Simulation summary

| crystal | symmetry | system | functional | remark | result | measured |
|---|---|---|---|---|---|---|
| AlBN₂ | - | sheet | HSE06@PBE | - | electron affinity (EA) 1.69 eV | - |
| Ga₂Al₂N₂AsP | #3 | neutral Oᵢ, 32-atom supercell | PBE+D3(BJ) | doubtful | average DOS within approximately ±0.4 eV of the Fermi level 0.102 states/eV per atom | - |
| GeHf₅N₈ | #6 | C_N (site 4 of 8), 12.5% C-doped | HSE06@PBE | doubtful | calculated width of the largest electronic gap close to E_F 1.999 eV | - |
| GeSiO₄ | #65 | - | DFT (PBE) | - | volume per atom 8.9 A^3/atom | - |
| (010)-oriented CsHClF surface | #46 | thickness t = 10.3 Å | HSE06 hybrid DFT | - | electron affinity (EA) 1.30 eV | - |
| CrNb₃S₆ | #182 | neutral V_Nb (site 1 of 2), 40-atom supercell | DFT (PBE) | - | average DOS within approximately ±0.4 eV of the Fermi level 0.245 states/eV per atom; spin polarization around the Fermi energy 37.95 %; net magnetic moment of the simulation cell (spin only) 10.39 μ_B; maximum spin magnetic moment on a single atom 3.098 μ_B | - |
| CdHgZn₂S₄ | #156 | neutral V_S (next to 3 Hg and 1 Zn), (0001) biaxial strain ε = +2.4%, 32-atom cell, relative to the pure elements | DFT (PBEsol) | - | E_f 1.73 eV | - |
| C38-type MnAlGe | - | - | SevenNet-0 (machine-learned potential) | - | volume per atom 15.1 A^3/atom | volume 15.15 Å³/atom (diffraction) |
| (001)-oriented monoclinic HfO₂ surface | #14 | thickness t = 7.8 Å | DFT (PBEsol) | doubtful: the cells may differ in a second way, such as a distortion that only some of them made, so their differences needn't come from the stated change | calculated band-gap energy 4.22 eV | bulk HfO2 (monoclinic, P21/c): band gap 6.0 eV (approximate) |
| GeBiSbTe4 | R3m | - | DFT-LDA | - | bulk elastic modulus 43 GPa | - |
| TiAl | C2/m | (010) surface, 7.3 Å film | DFT (PBEsol) | - | work function Φ 3.52 eV | - |
| TiO₂ | #180 | - | r2SCAN meta-GGA | doubtful: it includes the strain energy of another functional's geometry | formation energy per atom -3.19 eV per atom | TiO2 (phase not stated): formation enthalpy -912 kJ/mol (rhombic form) |
| B₃As₂Sb | #156 | neutral Sb_As (site 1 of 2), 24-atom supercell | HSE06 hybrid DFT | - | calculated width of the largest electronic gap close to E_F 1.312 eV; calculated occupied-unoccupied gap 1.312 eV | - |
| K4SeS4 | P-43m | - | r2SCAN+D3(BJ) | - | calculated band-gap energy 1.49 eV | - |
| Mo₄S₇Se | #156 | neutral V_Mo (site 3 of 4), 48-atom simulation cell, with respect to the elemental phases | r2SCAN meta-GGA | doubtful: it includes the strain energy of another functional's geometry | E_f 5.93 eV | - |
| (110)-oriented thortveitite-type In₂Si₂O₇ surface | - | thickness t = 10.4 Å | HSE06@PBE | - | ionization potential 8.68 eV | - |